With DFT-PBE, we obtain for FeCoF2Cl2 (Cmmm) an electronic DOS in a window of about ±0.2 eV centered on the Fermi energy of 0.590 states/eV per atom, a degree of spin polarisation around EF of 13.82 % and a maximum local spin moment of 3.518 Bohr magnetons.
With DFT-PBEsol, we obtain for Ti2C (Fd-3m) (-0.5% biaxial strain in the (001) plane) a mean atomic volume of 13.0 Å³ per atom.
Calculations on manganese(IV) oxide (MnO2) (P42nm, tetragonal) (-3% isotropic strain within the (001) plane) with SevenNet-l3i5 (machine-learned potential) yield a mean atomic volume of 9.4 Å³ per atom. Experimentally, unstrained MnO2 (P42/mnm) has a volume of 9.25 Å³/atom (diffraction).
With DFT (LDA), we obtain for Mo2F5 (C2/c, monoclinic) an enthalpy of formation of -1.93 eV atom⁻¹.
With MACE-MPA-0 (machine-learned potential), we obtain for TaNbSe5 (I4mm, tetragonal) a lowest zone-center optical phonon frequency (negative if imaginary) of -56.02 cm^-1.
With PBE+D3(BJ), we obtain for Mg2PI (R3m, rhombohedral) (remark: doubtful) a directionally averaged hole effective mass (harmonic mean) of 0.446 m₀.
With hybrid DFT (HSE06), we obtain for a two-dimensional crystal of ScInSe2Te a calculated lowest direct bandgap of 2.016 eV.
Calculations on Li2NbAsO6 (R3) with DFT-PBE (remark: without LO-TO splitting) yield a highest phonon wavenumber at q = 0 (without LO–TO splitting) of 725 cm^-1.